r2SCAN gives rhombohedral magnesium mercury zinc selenide MgHg₂ZnSe₄ in R3m (under uniaxial strain of +0.8% in the [0001] direction) an energy relative to the unstrained structure of 0.356 meV per atom and a uniaxial stress (+ tensile, − compressive) of 0.533 GPa.
PET-OMat-S (machine-learned potential) gives Cs2PdH2 in I4/mmm a volume per atom of 28.2 Å^3/atom.
PBEsol predicts that trigonal potassium lithium zinc oxide KLiZnO₂ in P3m1 (remark: without LO-TO splitting) has a highest-frequency Γ mode without LO–TO splitting of 548 cm^-1.
MACE-MPA-0 (machine-learned potential) gives orthorhombic V-Ir compound VIr₅ in Cmmm an incompressibility of 374 GPa.
r²SCAN+D3(BJ) gives vacancy-ordered double perovskite Rb₂SnCl₆ (under uniaxial strain of +1% in the [001] direction) a calculated band gap of 2.96 eV. As measured, unstrained Rb2SnCl6 (Fm-3m) has an optical gap of 4.42 eV (powder, diffuse reflectance).
SevenNet-0 (machine-learned potential) gives IrRhPt10 in I4/mmm (at 3 GPa) (remark: without LO-TO splitting) a highest-frequency Γ mode without LO–TO splitting of 170 cm^-1.
MACE-MPA-0 (machine-learned potential) predicts that cubic Hf-Ni-Au compound HfNi₄Au in F4̄3m has a volume per atom of 13.3 Å^3/atom.
r²SCAN+SOC gives orthorhombic W-Mo-Ir-Co compound WMoIrCo in Pmmm (biaxially strained by +2.4% in the (001) plane, cell otherwise fixed) a calculated band gap of 0.00 eV.
GW (G₀W₀@HSE06) predicts that monoclinic barium tantalum niobium oxide BaTaNbO₆ in Cm has a calculated E_g^dir of 6.186 eV.
SevenNet-0 (machine-learned potential) gives tetragonal Rh-In compound RhIn₂ in I4/mcm a C44 of 17.86 GPa, a Hill-averaged Poisson ratio of 0.385, a longitudinal sound speed in the polycrystalline material of 3.837 km/s, an aggregate shear-wave velocity V_S of 1.658 km/s and a Debye temperature from elastic constants of 202.8 K.
HSE06 predicts that monoclinic Al₂BiSbTe₄ in P2/m (P = 1 GPa) has a volume per atom of 27.1 Å^3/atom.
PBEsol predicts that rhombohedral Ti₆CN₅ in R32 (remark: without LO-TO splitting) has a highest-frequency Γ mode without LO–TO splitting of 654 cm^-1.
PBEsol predicts that tetragonal Na₂CdGeSe₄ in I4̄2m has a volume per atom of 23.5 Å^3/atom.
AM05 gives monoclinic cesium rubidium lead iodide Cs₃RbPb₄I₁₂ in Pm a calculated band gap of 2.43 eV.
PET-OMAD-S+D3(BJ) (machine-learned potential) gives orthorhombic magnesium cadmium zinc oxide Mg₂CdZnO₄ in Amm2 a lowest zone-centre optic mode frequency (negative when imaginary) of 67.82 cm^-1, an isotropic average of the lattice thermal conductivity tensor at 300 K of 16.11 W m⁻¹ K⁻¹ and a directionally averaged lattice thermal conductivity at 300 K without isotope scattering of 16.96 W m⁻¹ K⁻¹.
HSE06 gives MnCo2Sn3 in Cmmm (remark: doubtful: it relaxed to a cell whose proportions differ from the given one's by over 8%) a volume per atom of 19.6 Å^3/atom.
PBEsol predicts that monoclinic AcAg₂BSe₂S₂ in C2 has a Voigt–Reuss–Hill shear modulus of 25.23 GPa, an E_Hill of 67.57 GPa, a frequency of the highest optical mode at Γ in the computed cell of 660.4 cm^-1, a mixing energy relative to AcAg₂BS₄ and AcAg₂BSe₄ in the I222 structure of 4.529 meV per atom, a Hill-averaged Poisson ratio of 0.339 and a longitudinal sound speed in the polycrystalline material of 3.909 km/s.
LDA gives K2NaInI4 in P2/m a CBM effective mass of 0.43 m0.
LAK gives tetragonal indium aluminum nitride In₄AlN₅ in I4̄m2 a CBM effective mass of 0.10 m0.
N12-SX gives orthorhombic potassium tin hydride KSnH in Ama2 (biaxially strained by -3% in the (001) plane, cell otherwise fixed) a calculated E_g^dir of 0.890 eV.
AM05 predicts that rhombohedral barium magnesium germanide Ba₂Mg₃Ge in R3̄m has a volume per atom of 29.1 Å^3/atom.
HSE06 predicts that TiIr in Cmcm has a formation energy from the elements of -1.04 eV per atom.
PET-MAD-S 1.6 (machine-learned potential) predicts that tetragonal Hf-In-Zn compound HfInZn in P4/nmm has a lowest zone-centre optic mode frequency (negative when imaginary) of 32.61 cm^-1.
TASK predicts that trigonal indium gallium aluminum phosphide InGaAlP₃ in P3m1 (biaxially strained by +1.5% in the (0001) plane, cell otherwise fixed) has a calculated band gap of 1.99 eV.
r2SCAN gives Ca2Au3Si in R-3m a formation energy from the elements of -0.61 eV per atom.
r2SCAN predicts that TiNb5Al2C4 in P3m1 has an a of 3.122 Å, a lattice parameter c of 19.00 Å, a crystallographic density D_x of 6.363 g cm⁻³ and an average distance from each atom to its closest neighbor of 2.286 Å.
r²SCAN+rVV10 gives Pb2TeI2 in R-3m a crystallographic density D_x of 6.764 g cm⁻³, an average distance from each atom to its closest neighbor of 3.240 Å, an a of 4.573 Å, a lattice parameter c of 32.37 Å and a mean bond length between the Pb site and its 6 nearest neighbours of 3.242 Å.
MACE-MPA-0 (machine-learned potential) gives orthorhombic In₃AlSb₂As₂ in Pmm2 a formation energy from the elements of -0.19 eV per atom.
PBEsol gives monoclinic aluminum indium vanadium oxide AlInV₂O₈ in C2/m (remark: doubtful) a CBM effective mass of 4.42 m0.
r2SCAN gives tetragonal SnGeS₄ in I4̄ (under biaxial strain of +1.5% in the (100) plane) a volume per atom of 27.1 Å^3/atom.
PBEsol gives tetragonal Zr-Ti-Cu compound Zr₂TiCu in P4/mmm (biaxially strained by +3% in the (100) plane, cell otherwise fixed) an electronic DOS in a window of about ±0.2 eV centered on the Fermi energy of 0.844 states/eV per atom, an average band velocity magnitude at E_F of 2.764 10⁵ m/s, an energy relative to the unstrained structure of 25.93 meV per atom and an avg. in-plane stress (+ = tension) of 7.146 GPa.
optB88-vdW gives tetragonal In₄PAs₂Sb in P4̄m2 a calculated band gap of 0.00 eV.